{"formula": "PdNiGe2", "sg": "Pmn21", "case": "+1% uniaxial strain along [010]", "xc": "PET-OMAD-S (machine-learned potential)", "volume [Å3/atom]": 14.6}
{"formula": "Rb4PtPdC4", "sg": "P-3m1", "case": "-3% biaxial strain in the (0001) plane", "xc": "PBE0@PBE", "calculated minimum direct energy gap [eV]": 3.166}
{"formula": "scandium arsenate", "sg": "No. 82", "xc": "SevenNet-l3i5 (machine-learned potential)", "remark": "without LO-TO splitting", "highest phonon wavenumber at q = 0 (without LO–TO splitting) [cm^-1]": 944}
{"formula": "Ti2Pb4Sb2O13", "sg": "No. 44", "case": "under biaxial strain of -1.5% in the (100) plane", "xc": "DFT (PBE)", "energy difference ΔE with respect to the unstrained lattice [meV atom⁻¹]": 5.268, "avg. in-plane stress (+ = tension) [GPa]": -3.837}
{"formula": "PtPdS2", "sg": "No. 160", "xc": "optB88-vdW", "lowest zone-centre optic mode frequency (negative when imaginary) [cm^-1]": 119.2}
{"formula": "CdZnSi2S6", "sg": "R3", "case": "+2.25% shear strain between [11-20] and [1-100]", "xc": "DFT (PBEsol)", "me* [m0]": 0.56}
{"formula": "WVN2", "sg": "No. 164", "xc": "DFT-LDA", "elastic stiffness c13 [GPa]": 220.2, "elastic stiffness c33 [GPa]": 908.0, "elastic stiffness c44 [GPa]": 301.4, "Voigt-Reuss-Hill Poisson ratio ν_VRH": 0.240, "longitudinal sound velocity vl (polycrystalline) [km/s]": 7.828, "aggregate shear-wave velocity VS [km/s]": 4.580}
{"formula": "zinc-blende gallium nitride", "case": "ε_[111] = +1.5%, uniaxial", "xc": "DFT (PBE)", "remark": "without LO-TO splitting", "highest phonon wavenumber at q = 0 (without LO–TO splitting) [cm^-1]": 510, "experiment": "unstrained GaN (F-43m): highest zone-centre phonon 552 cm⁻¹"}
{"formula": "Co8W2NbTi", "sg": "No. 156", "case": "under biaxial strain of +1.5% in the (11-20) plane", "xc": "DFT (PBEsol)", "near-Fermi-level density of states (DOS, window half-width ≈ 0.4 eV) [states/eV per atom]": 1.509, "near-EF spin polarization [%]": -3.35, "maximum local spin moment [μ_B]": 0.413, "energy difference ΔE with respect to the unstrained lattice [meV atom⁻¹]": 7.736, "avg. in-plane stress (+ = tension) [GPa]": 7.095}
{"formula": "PtCoRu2Si8", "sg": "No. 160", "xc": "DFT (PBE)", "near-Fermi-level density of states (DOS, window half-width ≈ 0.4 eV) [states/eV per atom]": 0.365}
{"formula": "CdMg3S3Se", "sg": "No. 38", "xc": "PET-MAD-S 1.6 (machine-learned potential)", "remark": "without LO-TO splitting", "highest phonon wavenumber at q = 0 (without LO–TO splitting) [cm^-1]": 335}
{"formula": "Mo3WSe8", "sg": "No. 187", "case": "ε_[1-100] = -1%, uniaxial", "xc": "DFT-LDA", "calculated minimum direct energy gap [eV]": 1.409}
{"formula": "PbGe7", "sg": "No. 156", "xc": "DFT (PBEsol)", "remark": "without LO-TO splitting", "highest phonon wavenumber at q = 0 (without LO–TO splitting) [cm^-1]": 267}
{"formula": "B2 ruthenium aluminide", "sg": "No. 221", "case": "ε_[110] = +2.4%, uniaxial", "xc": "BLYP", "remark": "without LO-TO splitting", "highest phonon wavenumber at q = 0 (without LO–TO splitting) [cm^-1]": 286}
{"formula": "WHfO5", "sg": "No. 25", "xc": "PET-OMat-S (machine-learned potential)", "remark": "without LO-TO splitting", "highest phonon wavenumber at q = 0 (without LO–TO splitting) [cm^-1]": 941}
{"formula": "Sn2CuAgNi4", "sg": "No. 6", "case": "[001], [010] shear strain component = +1.5%", "xc": "DFT (PBEsol)", "calculated E_gap [eV]": 0.00}
{"formula": "lithium orthoniobate", "sg": "No. 62", "xc": "PET-OMat-S+D3(BJ) (machine-learned potential)", "remark": "without LO-TO splitting", "highest phonon wavenumber at q = 0 (without LO–TO splitting) [cm^-1]": 849}
{"formula": "alpha-Ti", "sg": "P63/mmc", "xc": "AM05", "near-Fermi-level density of states (DOS, window half-width ≈ 0.2 eV) [states/eV per atom]": 1.118, "average Fermi velocity [10⁵ m/s]": 2.722, "Hill-averaged shear modulus GH [GPa]": 41.94, "VRH-averaged elastic modulus E [GPa]": 112.6, "energy relative to fcc [meV atom⁻¹]": -58.33, "Voigt-Reuss-Hill Poisson ratio ν_VRH": 0.343, "experiment": "shear modulus 44.8 GPa (polycrystal, annealed), Young's modulus 105 GPa (293 K), Poisson's ratio 0.34 (>99% purity)"}
{"formula": "yttrium dicarbide", "sg": "No. 191", "case": "using the YB2 cell parameters", "xc": "DFT (PBEsol)", "near-Fermi-level density of states (DOS, window half-width ≈ 0.2 eV) [states/eV per atom]": 0.450, "average Fermi velocity [10⁵ m/s]": 6.611}
{"formula": "double perovskite MoNiBa2O6", "xc": "DFT (PBEsol)", "lattice parameter a [angstrom]": 7.985, "D_calc [g cm⁻³]": 6.852, "mean NN distance [angstrom]": 2.120, "experiment": "a = 8.049 Å (diffraction)"}
{"formula": "In2NiRhCa2", "sg": "No. 11", "xc": "DFT (PBE)", "ΔHf [eV atom⁻¹]": -0.43}
{"formula": "LaCeSb2Te2", "sg": "No. 99", "case": "ε_[100] = -1.5%, uniaxial", "xc": "DFT (PBEsol)", "c [angstrom]": 9.279, "D_calc [g cm⁻³]": 7.452, "mean NN distance [angstrom]": 3.141, "shortest bond length from Ce to its first coordination sphere [angstrom]": 3.166, "longest Ce–neighbour distance in the first coordination sphere [angstrom]": 3.310, "mean transverse normal strain [%]": 0.498}
{"formula": "rutile-type ZrO2", "sg": "P42/mnm", "case": "+1.2% biaxial strain in the (100) plane", "xc": "AM05", "calculated E_gap [eV]": 3.43, "experiment": "unstrained ZrO2 (phase not stated): band gap 5.8 eV"}
{"formula": "AlZnScO4", "sg": "No. 160", "xc": "DFT-LDA", "ΔHf [eV atom⁻¹]": -3.13}
{"formula": "wurtzite gallium antimonide", "xc": "PET-OMAD-S (machine-learned potential)", "volume [Å3/atom]": 28.5}
{"formula": "lead hafnate", "sg": "No. 99", "case": "using the PbTiO3 cell parameters", "xc": "HSE06 hybrid DFT", "calculated minimum direct energy gap [eV]": 3.522, "experiment": "unstrained PbHfO3 (perovskite, Pbam): band gap 3.4 eV (optical measurement)"}
{"formula": "Ru6NbTa", "sg": "No. 123", "case": "under uniaxial strain of +1.5% in the [100] direction, other dimensions fixed", "xc": "r2SCAN meta-GGA", "remark": "doubtful", "energy difference ΔE with respect to the unstrained lattice [meV atom⁻¹]": 3.669}
{"formula": "WNbS2Se2", "sg": "No. 187", "xc": "DFT-LDA", "near-Fermi-level density of states (DOS, window half-width ≈ 0.2 eV) [states/eV per atom]": 0.484}
{"formula": "yttrium orthoaluminate", "sg": "No. 140", "xc": "MS2", "remark": "doubtful", "orientationally averaged effective hole mass (harmonic average) [m0]": 1.998}
{"formula": "RhTaS4", "case": "nanosheet", "xc": "DFT (PBEsol)", "valence band maximum below the vacuum level [eV]": 5.81}
{"formula": "Fe2BiLaO6", "sg": "No. 146", "case": "under biaxial strain of -0.8% in the (0001) plane", "xc": "r2SCAN meta-GGA", "total magnetic moment per atom [μ_B/atom]": 1.00}
{"formula": "Pb2Co2RuMn", "sg": "No. 164", "case": "ε_[1-100] = +0.75%, uniaxial", "xc": "r2SCAN meta-GGA", "near-Fermi-level density of states (DOS, window half-width ≈ 0.2 eV) [states/eV per atom]": 0.467, "near-EF spin polarization [%]": 11.02, "maximum local spin moment [μ_B]": 3.761}